1. wurtzite magnesium monoxide (space group P6_3mc): PET-OMAD-S (machine-learned potential) V/N 12 Å^3/atom; vs experiment: MgO (Fm-3m): volume 9.31 Å³/atom (296 K, diffraction)
2. VPtNi (space group Imm2), +1% uniaxial strain along [100]: DFT (PBEsol) theoretical band gap 0.0 eV